According to HSEsol, ZnCd5Te6 [P31m] (+2% biaxial strain in the (0001) plane, other dimensions held) has a calculated smallest direct gap of 1.329 eV.
In the lab, GaP (zincblende, F-43m) shows a bulk modulus of 87.4 GPa (EXAFS). At the PW91 level, wurtzite GaP shows a B_0 of 75 GPa.
According to HSE06@PBE, NaLaZr2O6 (sodium lanthanum zirconium oxide) [Pmm2] (at 6 GPa) has a calculated bandgap energy of 5.4 eV.
According to LDA, CdIn2SnO6 (cadmium indium tin oxide) [P-6m2] has an E_f of -1.6 eV per atom.
At the PET-MAD-S 1.6 (machine-learned potential) level, a sheet of ZnCl2 (+1% biaxial strain in its plane) (remark: without LO-TO splitting) shows a top zone-centre optical mode of 261 1/cm.
According to GGA-PBE, ordered In0.5Ga0.5N [P4/mmm] has a polycrystalline shear modulus in the Voigt-Reuss-Hill approximation of 103.3 GPa, a Hill Young's modulus E_H of 257.7 GPa, a C11 of 329.7 GPa, a C12 of 53.79 GPa, a C13 of 123.2 GPa and a C33 of 264.9 GPa.
Measurements on MgZn2O3 (alloy, P63mc) find a band gap of 3.99 eV (film, optical transmission). According to r2SCAN+rVV10, MgZn2O3 (magnesium zinc oxide) [Cmc2_1] has a calculated bandgap energy of 2.1 eV.
At the GGA-PBEsol level, monoclinic Ag2CO3 (+1.5% biaxial strain in the (100) plane) shows a lowest zone-centre optic mode frequency (negative when imaginary) of 19.40 1/cm.
According to GGA-PBE, VNiSi4 (vanadium nickel silicide) [R-3m] (remark: doubtful: it includes the strain energy of another functional's geometry) has an E_f of -0.2 eV per atom.
At the PET-OMat-S+D3(BJ) (machine-learned potential) level, ordered WS1.5Se0.5 [P2/m] shows an E_f of -0.9 eV per atom.
According to GGA-PBEsol, YAlO3 [R-3] (+1.5% biaxial strain in the (0001) plane, other dimensions held) has a ⟨d_NN⟩ of 1.991 angstrom, a d_min(O–first shell) of 1.941 angstrom and a longest O bond length in the first coordination shell of 2.189 angstrom.
According to PBE+D3(BJ), Janus SnSSe [P3m1] has a volume per atom of 24 Å³ per atom.
At the LAK level, IrPtGeSi [Pmn2_1] shows an electronic density of states near the Fermi level (within about 0.2 eV) of 0.126 states/eV per atom.
According to GGA-PBE, TaMo3Se8 (tantalum molybdenum selenide) [Imm2] (remark: doubtful) has an electronic density of states near the Fermi level (within about 0.4 eV) of 0.268 states/eV per atom.
According to GGA-PBEsol, ErNbO4 (erbium niobium oxide) [I-4m2] has a spin polarization near E_F of -100 % and a largest on-site spin moment of 2.854 Bohr magnetons.
At the LDA level, Cu2CdSnO4 (copper cadmium tin oxide) [P-3m1] (+0.8% biaxial strain in the (11-20) plane) (remark: doubtful: the average over energy may be far from the value at the Fermi level itself, and can even change the other way) shows an electronic density of states near the Fermi level (within about 0.2 eV) of 0.541 states/eV per atom.
According to PET-OMat-S+D3(BJ) (machine-learned potential), CdCl2-type NiCl2 [R-3m] (-2% biaxial strain in the (0001) plane) has a strain energy of 5.691 meV atom⁻¹ and a mean in-plane normal stress in the tension-positive convention of -2.423 GPa.
At the r²SCAN level, ordered Sn0.5Ge0.5Se0.75Te0.25 [P4/mmm] (at 1 GPa) shows a calculated bandgap energy of 0.0 eV.
At the TPSS level, tetrataenite (NiFe) (+1% uniaxial strain along [100]) shows a calculated bandgap energy of 0.0 eV.
At the mBJ level, TaO2F [P4_2/mmc] (at 6 GPa) (remark: doubtful) shows a directionally averaged hole effective mass (harmonic mean) of 2.442 m0.
At the LAK level, AgSbTeSe [R3m] shows a calculated bandgap energy of 0.0 eV.
At the rev-vdW-DF2 level, Ga4N3Sb [P3m1] (at 1 GPa) shows an electronic density of states near the Fermi level (within about 0.2 eV) of 0.141 states/eV per atom.
At the GGA-PBE level, KHAs2O6 [P2_1/c] (+2.4% biaxial strain in the (100) plane) shows a CBM effective mass of 0.55 m0.
According to GGA-PBEsol, cubic Li3Bi has a volume per atom of 18 Å³ per atom.